Computed values

With GAM, we obtain for Pt₂CuAl intermetallic (Pmmm, orthorhombic) (remark: doubtful) a mean carrier speed at the Fermi energy of 8.337 10⁵ m/s. Calculations on CsCl-type PdIn (+2% biaxial strain parallel to (111)) with r²SCAN yield a density of states within about 0.2 eV of the Fermi energy of 0.325 states/eV per atom, a mean carrier speed at the Fermi energy of 10.83 10⁵ m/s, an elastic strain energy of 7.867 meV atom⁻¹ and an average in-plane normal stress (+ tensile, − compressive) of 3.989 GPa. With SevenNet-l3i5 (machine-learned potential), we obtain for LuLaC₂ (lutetium lanthanum carbide) (R3̄m, rhombohedral) a cell volume per atom of 17.5 Å3/atom. With HISS, we obtain for CsLiGeF₆ (P312, trigonal) (+3% (0001) biaxial strain, out-of-plane dimension fixed) a calculated band-gap energy of 9.56 eV. Calculations on GaAl₂N₃ (gallium aluminum nitride) (P3m1, trigonal) (+1% biaxial strain parallel to (0001)) with r²SCAN yield an elastic strain energy of 3.115 meV atom⁻¹ and an average in-plane normal stress (+ tensile, − compressive) of 4.858 GPa. With r²SCAN, we obtain for Ga₂Al₃Sb₅ (gallium aluminum antimonide) (Imm2, orthorhombic) a calculated minimum direct band gap of 1.221 eV. Calculations on Hf₄TeSe₃ (C2, monoclinic) with GGA-PBEsol yield a transverse wave speed cT in a polycrystalline solid of 2.523 km s⁻¹ and a ΘD (elastic) of 308.7 K. With PET-OMat-S (machine-learned potential), we obtain for Na₂LiNbS₄ (sodium lithium niobium sulfide) (P4̄2m, tetragonal) an elastic stiffness c44 of 1.98 GPa, an isotropic Poisson ratio (VRH) of 0.308, a longitudinal wave velocity of the polycrystalline aggregate of 3.158 km s⁻¹, a transverse wave speed cT in a polycrystalline solid of 1.662 km s⁻¹ and a ΘD (elastic) of 166.9 K. With GGA-PBEsol, we obtain for CoVO3 (R-3) (remark: doubtful) a ΔHf of -1.78 eV per atom. With HISS, we obtain for In₇PAs₆ (R3m, rhombohedral) (-2% [112̄0] uniaxial strain) a cell volume per atom of 27.2 Å3/atom. With r²SCAN+D3(BJ), we obtain for Y₂SeH₄ (R3̄m, rhombohedral) (remark: without LO-TO splitting) a highest-frequency Γ mode without LO–TO splitting of 1235 cm^-1. Calculations on MgLiN (magnesium lithium nitride) (P4₂/mmc, tetragonal) with GGA-PBEsol yield a cell volume per atom of 11.5 Å3/atom. With HSE, we obtain for BeCdSi₂As₄ (I4̄, tetragonal) (uniaxially strained by -2.25% along [001], zero transverse strain) an average nearest-neighbor distance of 2.338 Å, a d_min(Si–first shell) of 2.338 Å and a maximum first-shell bond length around silicon of 2.370 Å. Calculations on Ti₄GaSn intermetallic (P6̄m2, hexagonal) with HSE12s yield a bulk modulus K of 134 GPa. Calculations on BeZn4Se3Te2 (Imm2) (-1.5% uniaxial strain along [010]) with r²SCAN yield a lowest zone-centre optic mode frequency (negative when imaginary) of 47.09 cm^-1, an average high-frequency dielectric constant of 6.854 and a mean long-wavelength refractive index of 2.618. Calculations on W5MoSi2 (P-4m2) with PET-MAD-S 1.6 (machine-learned potential) yield a bulk modulus K of 246 GPa. With MACE-MPA-0 (machine-learned potential), we obtain for Pd₂AgSn intermetallic (P4/mmm, tetragonal) (remark: without LO-TO splitting) a highest-frequency Γ mode without LO–TO splitting of 143 cm^-1. Calculations on Pb₂Si₃Ge₃ (Cm, monoclinic) with r²SCAN yield an average distance from Si to its 4 nearest neighbors of 2.510 Å and an average distance from Ge to its 4 nearest neighbors of 2.522 Å. With PET-OMAD-S (machine-learned potential), we obtain for CuHg2GaSe4 (I-42m) a lowest zone-centre optic mode frequency (negative when imaginary) of 29.25 cm^-1, a directionally averaged lattice thermal conductivity κL at room temperature of 1.138 W/(m K), a phonon thermal conductivity κph in the plane normal to c at room temperature of 1.298 W/(m K), a c-axis κ_lat at room temperature of 0.819 W/(m K) and a directionally averaged lattice thermal conductivity at room temperature without isotope scattering of 1.144 W/(m K). Calculations on SrNiBr₆ (strontium nickel bromide) (R3̄m, rhombohedral) with HSE (remark: doubtful: it relaxed to a cell whose proportions differ from the given one's by over 8%) yield a calculated band-gap energy of 0.98 eV. With r²SCAN, we obtain for W₂Al₂SO₇ (Imm2, orthorhombic) a density of 6.990 g/cm³, an average nearest-neighbor distance of 1.864 Å, a cell parameter a of 5.867 Å, a length of lattice vector b of 6.447 Å, a lattice parameter c of 7.106 Å and an average distance from O to its 3 nearest neighbors of 2.006 Å. With GGA-PBEsol, we obtain for cubic potassium tantalum oxide (starting from the P4mm structure) a calculated band-gap energy of 2.08 eV. In experiments on it, the band gap is 3.4 eV. With PBEsol+D3(BJ), we obtain for KAlSiO₄ (I4̄, tetragonal) a cell volume per atom of 15.1 Å3/atom. When KAlSiO4 (P63) is measured, the volume is 14.35 Å³/atom (diffraction). Calculations on LiBSe₂ (I4̄2d, tetragonal) with r²SCAN yield a cell parameter a of 5.682 Å, a lattice parameter c of 8.809 Å, a density of 4.103 g/cm³ and an average nearest-neighbor distance of 2.194 Å.